crystal  symmetry  case  experimental value  functional  result
CuInLi4Sn2  R-3m  -  -  DFT (PBE)  ρ 5.156 g/cc; mean nearest-neighbour (NN) spacing 2.759 Å; a 4.650 Å; cell parameter along the c axis 22.89 Å; ⟨d⟩ from the Cu site to its 8 NNs 2.817 Å
O4PdY2  I4/mmm  -  -  DFT (PBEsol)  ρ 6.520 g/cc; mean nearest-neighbour (NN) spacing 2.123 Å; a 3.919 Å; cell parameter along the c axis 11.55 Å; ⟨d⟩ from the Pd site to its 4 NNs 1.959 Å
Li2O6SbTa  R3  -  -  DFT (PBE)  ρ 5.840 g/cc; mean nearest-neighbour (NN) spacing 2.003 Å; a 5.283 Å; cell parameter along the c axis 14.56 Å; ⟨d⟩ from the Sb site to its 6 NNs 2.022 Å
antifluorite Cl6K2Sn  -  biaxially strained by +0.75% in the (001) plane  unstrained Cl6K2Sn (cubic, Fm-3m): density 2.71 g/cm³  DFT (PBE)  ρ 2.519 g/cc; mean nearest-neighbour (NN) spacing 2.723 Å; minimum first-shell distance around Cl 2.463 Å; longest Cl–X distance (X = first-shell neighbor) 2.470 Å; strain perpendicular to the (001) plane -0.772 %
sederholmite (NiSe)  -  -  density 7.2 g/cm³ (hexagonal, 298 K), a = 3.66, c = 5.35 Å (NiAs type)  DFT (PBEsol)  ρ 7.747 g/cc; mean nearest-neighbour (NN) spacing 2.465 Å; a 3.652 Å; cell parameter along the c axis 5.109 Å; ⟨d⟩ from the Ni site to its 6 NNs 2.465 Å
AgAuO4Y2  P-6m2  -  -  DFT (PBEsol)  ρ 7.022 g/cc; mean nearest-neighbour (NN) spacing 2.079 Å; a 3.512 Å; cell parameter along the c axis 12.10 Å; ⟨d⟩ from the Y site to its 6 NNs 2.264 Å
Ba2TiSnO6  P4/mmm  -  -  DFT-LDA  ρ 6.864 g/cc; mean nearest-neighbour (NN) spacing 2.145 Å; a 4.026 Å; cell parameter along the c axis 8.017 Å; ⟨d⟩ from the Ba site to its 12 NNs 2.843 Å
L12 Fe3Ga  -  antiferromagnetic order between adjacent (111) planes  -  DFT (PBEsol)  ρ 8.578 g/cc; mean nearest-neighbour (NN) spacing 2.488 Å
BrCs2I5Ti  I4mm  -  -  DFT-LDA  ρ 5.194 g/cc; mean nearest-neighbour (NN) spacing 2.916 Å; a 7.779 Å; cell parameter along the c axis 10.87 Å; ⟨d⟩ from the Ti site to its 6 NNs 2.678 Å
Ba2NbO6Ru  Pmmm  -  -  DFT (PBEsol)  ρ 7.175 g/cc; mean nearest-neighbour (NN) spacing 2.147 Å; a 4.033 Å; unit-cell parameter b 4.056 Å; cell parameter along the c axis 7.989 Å; ⟨d⟩ from the Ru site to its 5 NNs 2.025 Å
W  Fm-3m  -  W (bcc, Im-3m): density 19.3 g/cm³ (wire); W (γ (fcc, A1), Fm-3m): a = 4.13 Å (film, 298 K)  DFT (PBEsol)  ρ 19.12 g/cc; mean nearest-neighbour (NN) spacing 2.826 Å; a 3.997 Å; ⟨d⟩ from the W site to its 12 NNs 2.826 Å
CIn2O  P3m1  -  -  r2SCAN meta-GGA  ρ 6.490 g/cc; mean nearest-neighbour (NN) spacing 2.191 Å; a 3.677 Å; cell parameter along the c axis 5.629 Å; ⟨d⟩ from the In site to its 4 NNs 2.211 Å
C2GeSn  R3m  -  -  r2SCAN+rVV10  ρ 6.481 g/cc; mean nearest-neighbour (NN) spacing 2.027 Å; a 3.357 Å; cell parameter along the c axis 16.96 Å; ⟨d⟩ from the Sn site to its 3 NNs 2.101 Å
TiW  R-3m  -  -  DFT (PBE)  ρ 11.57 g/cc; mean nearest-neighbour (NN) spacing 2.854 Å; a 2.854 Å; cell parameter along the c axis 14.14 Å; smallest separation between any tungsten atom and another atom 2.854 Å
β-NiZn  Pm-3m  -  a = 2.914 Å (β, CsCl type, high-temperature phase)  DFT (PBE)  ρ 8.498 g/cc; mean nearest-neighbour (NN) spacing 2.507 Å; a 2.894 Å; ⟨d⟩ from the Zn site to its 8 NNs 2.507 Å
Sr2HfPbO6  Fm-3m  -  -  r2SCAN meta-GGA  ρ 7.549 g/cc; mean nearest-neighbour (NN) spacing 2.230 Å; a 8.330 Å; ⟨d⟩ from the Hf site to its 6 NNs 2.040 Å
AuS  Fm-3m  -  -  DFT (PBEsol)  ρ 10.98 g/cc; mean nearest-neighbour (NN) spacing 2.587 Å; a 5.175 Å; smallest separation between any gold atom and another atom 2.587 Å
Ba2F3N3Zr2  P4mm  -  -  DFT (PBE)  ρ 5.257 g/cc; mean nearest-neighbour (NN) spacing 2.258 Å; a 4.310 Å; cell parameter along the c axis 9.455 Å; mean first-shell distance at the Zr site 2.141 Å
AlGaHgTe4  I-4  -  -  DFT (PBEsol)  ρ 6.070 g/cc; mean nearest-neighbour (NN) spacing 2.662 Å; a 6.102 Å; cell parameter along the c axis 11.87 Å; ⟨d⟩ from the Ga site to its 4 NNs 2.646 Å
Mo2Si6Ti  C222  -  -  DFT (PBEsol)  ρ 5.623 g/cc; mean nearest-neighbour (NN) spacing 2.513 Å; a 4.658 Å; unit-cell parameter b 8.025 Å; cell parameter along the c axis 6.450 Å; ⟨d⟩ from the Mo site to its 10 NNs 2.629 Å
Al4NP2Sb  P-4m2  -  -  r2SCAN meta-GGA  ρ 3.326 g/cc; mean nearest-neighbour (NN) spacing 2.267 Å; a 3.821 Å; cell parameter along the c axis 10.45 Å; ⟨d⟩ from the Al site to its 4 NNs 2.333 Å
spinel LiO4Ti2  -  -  a = 8.391 Å (diffraction)  DFT (PBEsol)  ρ 3.796 g/cc; mean nearest-neighbour (NN) spacing 1.987 Å; a 8.355 Å; ⟨d⟩ from the Ti site to its 6 NNs 1.992 Å
Cl2F4Rb2W  P4/mmm  -  -  DFT (PBE)  ρ 4.074 g/cc; mean nearest-neighbour (NN) spacing 2.486 Å; a 4.231 Å; cell parameter along the c axis 11.43 Å; ⟨d⟩ from the Rb site to its 8 NNs 3.223 Å
4H-Ag  -  -  a = 2.886, c = 10 Å (diffraction); Ag (Fm-3m): density 10.5 g/cm³ (bulk)  DFT-LDA  ρ 11.19 g/cc; mean nearest-neighbour (NN) spacing 2.820 Å; a 2.820 Å; cell parameter along the c axis 9.300 Å; ⟨d⟩ from the Ag site to its 12 NNs 2.829 Å